First-principles data

Compound & Symmetry & System & Functional & Remark & Result & measured \\
\hline
InScGaAlO6 & R3, no. 146 & In-site Pb, substituted fraction x = 1/4 & LDA & - & total magnetic moment per cell 0.926 μ_B; maximum local spin moment 0.211 μ_B & - \\
WHfO4 & Pmmm, no. 47 & - & SCAN & doubtful: it includes the strain energy of another functional's geometry & formation energy from the elements -2.8 eV per atom & - \\
defect stannite zinc indium selenide & I-42m, no. 121 & (101)-oriented surface, 5.1 Å slab & r2SCAN & - & calculated minimum direct band gap 1.944 eV & ZnIn2Se4 (I-42m): band gap 1.82 eV (film, 293 K, optical absorption) \\
Hf2ZrC3 & P-3m1, no. 164 & Zr-site Ti, substituted fraction x = 1/4 & PBE & - & density of states N(E) averaged over approximately E_F ± 0.4 eV 0.149 states/eV per atom & - \\
InAlCTe & R3m & neutral In vacancy, 28-atom cell, from the pure elements & vdW-DF2 & doubtful: it includes the strain energy of another functional's geometry & defect formation enthalpy ΔH_f -2.1 eV & - \\
GeSb2Se4 & R3m, no. 160 & nanosheet, 2 ML & rev-vdW-DF2 & - & cleaving energy 0.4 J m-2 & - \\
LiAlGe & F-43m, no. 216 & Ge-site Sb, substituted fraction x = 1/16 & WC & - & density of states N(E) averaged over approximately E_F ± 0.4 eV 0.096 states/eV per atom & - \\
PtCu2 & P-3m1, no. 164 & (11-20)-oriented surface, 6.7 Å slab & LDA (VWN) & doubtful: it includes the strain energy of another functional's geometry & specific surface energy 2.3 J m-2 & - \\
C2As2Te & P-3m1 & S substituting for Te, 1 in 7 & r2SCAN+D3(BJ) & - & lattice parameter a 3.135 angstrom; c-axis lattice parameter 9.484 angstrom; average distance from the impurity site to the 2 nearest atoms 2.428 angstrom; per-atom volume change ΔV/V_0 -1.194 % & - \\
PtSTe & P3m1, no. 156 & nanosheet, 4 ML & PBE+D3(BJ) & doubtful & electron work function 4.0 eV & - \\
CsTlClI & P4mm, no. 99 & (110)-oriented surface, 7.0 Å slab & HSE06@PBE & - & calculated bandgap 4.0 eV & - \\
NiP & Pbca & (010) surface, 10.3 Å film & PBE & - & electron work function 5.1 eV & - \\
ordered LiCl0.5I0.5 & R-3m, no. 166 & (11-20)-oriented surface, 10.0 Å slab & r2SCAN & - & ionization potential (IP) 6.1 eV & - \\
InGaAlAs3 & Imm2, no. 44 & (010)-oriented surface, 4.1 Å slab & PBEsol & - & specific surface energy 0.6 J m-2 & - \\
TiSnF8 & Cmmm & - & vdW-DF-cx & - & bulk modulus B 50 GPa & - \\
scandium & Fm-3m, no. 225 & (111)-oriented surface, 5.4 Å slab & r2SCAN & - & specific surface energy 1.2 J m-2 & - \\
Ta2Nb2C3 & R3m, no. 160 & - & PBE & - & density of states N(E) averaged over approximately E_F ± 0.4 eV 0.356 states/eV per atom & - \\
Ru5Rh2 & C2/m, no. 12 & (100)-oriented surface, 8.8 Å slab & r2SCAN & - & specific surface energy 2.9 J m-2 & - \\
Ag2CuSn & Pmmn, no. 59 & (100)-oriented surface, 9.4 Å slab & PET-MAD-S 1.6 (machine-learned potential) & - & specific surface energy 0.8 J m-2 & - \\
ordered Cd0.2Hg0.8Te & R3m, no. 160 & (11-20)-oriented surface, 6.9 Å slab & PBEsol & - & EA 4.1 eV & - \\
AlInGa2S6 & R3 & - & PW91 & - & cell volume per atom 19 Å³ per atom & - \\
3C-carborundum & - & - & MACE-MPA-0 (machine-learned potential) & - & G_VRH 159.0 GPa; aggregate Young's modulus Y (VRH) 383.5 GPa; mixing energy relative to Si and C in the Fd-3m structure -277.9 meV/atom; ν_H 0.206; aggregate compressional wave velocity V_P 11.66 km s⁻¹; aggregate shear-wave velocity V_S 7.099 km s⁻¹ & shear modulus 192 GPa (zinc blende (3C, beta), quoted earlier experiment), Young's modulus 440 GPa (3C), Poisson's ratio 0.16 (β, cubic, polycrystal, CVD material), longitudinal speed of sound 11.2 km/s (cubic); SiC (phase not stated): transverse speed of sound 7750 m/s (ceramic, ultrasonic pulse-echo) \\
NbSiC2 & P6_3mc, no. 186 & (10-10)-oriented surface, 8.2 Å slab & PBE & - & density of states N(E) averaged over approximately E_F ± 0.2 eV 0.252 states/eV per atom & - \\
ordered Mg0.75Zn0.25Te & P6_3mc, no. 186 & - & PBE & - & ΔE_mix vs. P63mc MgTe and P63mc ZnTe 9.727 meV/atom & - \\
dhcp Al & P63/mmc & - & PBEsol & - & cell volume per atom 16 Å³ per atom & Al (Fm-3m): volume 16.60 Å³/atom (diffraction) \\
indium monophosphide & - & (110)-oriented surface, 6.2 Å slab & PBE & doubtful: it includes the strain energy of another functional's geometry & specific surface energy 0.6 J m-2 & surface energy 0.86 J/m² (single crystal, (110) face, indentation bend fracture) \\
ZrWO5 & Cc, no. 9 & - & CHGNet 0.3.0+D3(BJ) (machine-learned potential) & - & cell volume per atom 13 Å³ per atom & - \\
CuZnS2 & P3m1, no. 156 & - & PBE & - & min. optical phonon freq. at Γ (imag. as negative) 63.28 cm-1 & - \\
hcp Pd & P63/mmc & (10-10) surface, 19.2 Å film & PET-OMat-S (machine-learned potential) & - & specific surface energy 1.3 J m-2 & Pd (fcc, Fm-3m): mean surface energy 2.1 J/m² \\
m-zirconium(IV) oxide & - & (010)-oriented surface, 5.2 Å slab & HSE06@PBE & - & ionization potential (IP) 5.0 eV & - \\
Ta2Nb4C3 & Cm & - & LDA & - & density of states N(E) averaged over approximately E_F ± 0.4 eV 0.441 states/eV per atom & - \\
RuAl2 & I4/mmm, no. 139 & neutral Al vacancy, 27-atom supercell, Al-rich conditions & r2SCAN & - & defect formation enthalpy ΔH_f 2.9 eV & - \\